Compound, Symmetry, Case, observed, Functional, Average volume per atom [Å^3/atom]
Li2ZnBr2Cl2, Cmm2, -, -, SG4, 25.1
rhombohedral ordered MgS0.25Te0.75, R3m, -, -, PBEsol, 30.4
LaSc2Ga3, P4/mmm, -, -, PBEsol, 20.4
orthorhombic GaPtNiCa2, Imm2, pressurized to 4.5 GPa, -, HSE06, 19.3
cubic GaMo6Si, Pm-3, -, -, r²SCAN, 14.8
hexagonal Bi2Al2Sr, P6_3/mmc, -, -, PBEsol+D3, 30.9
trigonal V2Hf3CN4, P3m1, -, -, PBEsol, 10.6
orthorhombic ordered Mg0.4Cd0.6Se0.4Te0.6, Imm2, pressurized to 8 GPa, -, r²SCAN, 27.7
Ta2Co, I4/mcm, -3% biaxial strain in the (001) plane, unstrained Ta2Co (I4/mcm): volume = 15.49 Å³/atom (diffraction), r²SCAN, 14.7
YAgOS, R-3m, -, -, PBEsol, 16.8
Cs2Ac2SeS3, Pm, +0.8% uniaxial strain along [100], -, PET-MAD-S 1.6 (machine-learned potential), 35.4
rhombohedral ordered Cd0.5Hg0.5S, R3m, pressurized to 6 GPa, -, LDA, 22.7
rhombohedral ordered CdS0.4Se0.6, R3m, -, -, PBEsol0+SOC, 26.5
tetragonal Al5CoY, P4/mmm, +3% [100] uniaxial strain, -, MACE-MPA-0 (machine-learned potential), 17.5
GaAl2N3, Immm, -0.8% uniaxial strain along [010], -, r²SCAN, 8.6
monoclinic Mo3V2Nb, C2/m, -, -, PBEsol, 14.8
trigonal VHf3Ta2C3, P3m1, -, -, PBEsol, 14.2
ScTi5, P-62m, -, -, OFR2, 18.0
CsRb3Te2, P-4m2, -, -, PBEsol+D3(BJ), 48.6
tetragonal InAu2Pt, P4/mmm, -, -, MACE-MPA-0 (machine-learned potential), 17.9
Ga2AlAs3, I-4m2, at 1 GPa, -, r²SCAN, 22.5
B5P3Sb2, R3m, -, -, r²SCAN+SOC, 14.2
Cu2ZnSiSSe3, Cm, -, -, PET-OMat-S+D3(BJ) (machine-learned potential), 20.0
CaAl2O4, P21/m, +1.2% uniaxial strain along [100], unstrained CaAl2O4 (P21/c): volume = 12.76 Å³/atom (diffraction), PET-OMat-S (machine-learned potential), 10.7
PdTeSe, P21/m, -, -, SCAN, 22.0
monoclinic In3AlNP3, Cm, -, -, r²SCAN, 21.3
trigonal ordered Rb0.5K0.5CdSb, P-3m1, -, -, BEEF-vdW, 38.5
monoclinic Sn2AgYS4, P2/m, +2% [001] uniaxial strain, -, r²SCAN, 23.2
rutile SnO2, P42/mnm, -3% biaxial strain in the (110) plane, unstrained SnO2 (P42/mnm): volume = 11.91 Å³/atom (diffraction), PBEsol, 11.6
monoclinic LaSbO4 (lanthanum orthoantimonate), C2/c, -, -, PBEsol, 13.8
BaLaZn2Si2, P-3m1, +2% biaxial strain in the (0001) plane, -, SevenNet-l3i5 (machine-learned potential), 25.1
monoclinic GaNa3P2O8, C2/m, -, "GaNa3P2O8 (P-1): volume = 12.20 Å³/atom (293 K, diffraction)", r²SCAN, 11.0